Within r²SCAN+rVV10, AgBaTeF (No. 129) is found to have an average volume per atom of 24.5 Å³ per atom.
CaMnPH (P4/nmm) was studied in r²SCAN+rVV10, where its average volume per atom equals 15.5 Å³ per atom.
BaCrS2 (Cmcm) was studied in GGA-PBE, where its average volume per atom equals 25.4 Å³ per atom.
Experiment gives InTlS2 (P63/mmc) a volume of 23.63 Å³/atom (diffraction). InTlS2 (No. 187) was studied in r²SCAN+rVV10, where its average volume per atom equals 23.5 Å³ per atom.